DFT results

Formula; Case; expt.; Theory; Result
1T-PtS2; at the r2SCAN+rVV10 geometry; band gap = 0.7 eV (powder, quoted from Hulliger); DD-r2SCANH with spin-orbit coupling; computed energy band gap 1.16 eV
ureyite (CrNaSi2O6); -; -; revPBE+D3; "aggregate shear modulus 73.0 GPa; Young's modulus (isotropic average) 182 GPa; ν_iso 0.247; elastic stiffness constant C11 225 GPa; elastic stiffness constant C12 86.9 GPa; elastic stiffness constant C13 56.6 GPa"